First-principles data

* Ni1 Pd2 Sb6 (No. 162), (10-10) surface, film 17.2 angstroms in thickness: PBEsol workfunction 4.63 eV
* Hf3 Mn2 Pd1 (No. 123), (110) surface, film 9.0 angstroms in thickness: HSE06 (remark: doubtful: it includes the strain energy of another functional's geometry) surface energy 0.81 J m⁻²
* Sr2AgO2Br (R-3m), (11-20) surface, 4.0 Å film: HSE06 nearest-neighbor distance averaged over all atoms 2.281 Å, film thickness (nucleus to nucleus) 2.418 Å, shortest interatomic distance d_min 2.020 Å
* F6 Ir1 Li1 (No. 148), Na dopant on a Li site (Na_Li), 1 of 4 replaced: r²SCAN+D3(BJ) total spin moment ms of the cell 8 Bohr magnetons, maximum spin magnetic moment on a single atom 1.059 Bohr magnetons
* Al3 Cu1 Mo2 (No. 194): r2SCAN density of states N(E) averaged over approximately EF ± 0.4 eV 0.456 states/eV per atom
* C1 Si1, P dopant on a Si site (P_Si) in a sheet, P doping level: 2.78%: r2SCAN valence band maximum below the vacuum level 3.23 eV
* Ca3 O1 Si1 (No. 74), S dopant on an O site (S_O), S doping level: 8.33%: r2SCAN computed largest energy gap near the Fermi level 0.448 eV, computed HOMO-LUMO gap 0.448 eV; vs measured: undoped Ca3 O1 Si1 (Imma): band gap = 0.87 eV (powder, diffuse reflectance)
* Ba1 O9 Si4 (No. 188), Rh dopant on a Si site (Rh_Si) (4-fold site), 1 of 8 replaced: PBEsol substitution energy E_sub 8.35 eV
* Br4 F2 Rb2 Ta1 (No. 12), (110) surface, film 11.9 angstroms in thickness: r2SCAN density of states N(E) averaged over approximately EF ± 0.2 eV 0.529 states/eV per atom
* Cu1 O8 P2 Sr2 (No. 12), (001) surface, film 18.8 angstroms in thickness: HISS (remark: not the ground state) computed bandgap 4.70 eV
* Bi1 Cl4 Te2 (No. 2): M06-HF computed bandgap 5.60 eV
* Ni1 Ti2, (101)-oriented slab, thickness ≈ 14 Å, indexed as {310} in the underlying cubic cell, Sc substituted for the outermost Ti: vdW-DF3-opt2 workfunction 3.08 eV